L12 TaRh3: calculated and measured properties

Melting point: calculated: DFT (PBEsol) 2426 K | lab: 2125 °C, or 2398 K (congruent)
Lattice constant a: calculated: r2SCAN+D4 3.854 Å; rev-vdW-DF2 3.871 Å; PBE0 3.85 Å; DFT (r2SCAN) 3.864 Å; r2SCAN+rVV10 3.852 Å; hybrid DFT (HSE06) 3.844 Å; vdW-DF3-opt2 3.867 Å; DFT-LDA 3.82 Å; SCAN 3.845 Å; r2SCAN-L 3.889 Å; DFT (PBEsol) 3.846 Å; optB86b-vdW 3.868 Å; RPBE 3.913 Å; optB88-vdW 3.891 Å | lab: 3.86 Å (diffraction)
Volume: calculated: r2SCAN+rVV10 14.29 Å³/atom; hybrid DFT (HSE06) 14.24 Å³/atom; PET-OMat-S (machine-learned potential) 14.75 Å³/atom; DFT (PBEsol) 14.22 Å³/atom; r2SCAN+D3 14.24 Å³/atom; SevenNet-0 (machine-learned potential) 14.88 Å³/atom; DFT (PBE) 14.74 Å³/atom; PBEsol+SOC 14.23 Å³/atom; r2SCAN-L 14.7 Å³/atom; PET-OMATPES (a learned potential that was trained on r2SCAN), at its own relaxed structure and not DFT's 14.48 Å³/atom; MS1 14.29 Å³/atom; DFT (r2SCAN) 14.42 Å³/atom; PBE+D3 14.33 Å³/atom; HSE06+D3 13.75 Å³/atom | lab: 14.38 Å³/atom (diffraction)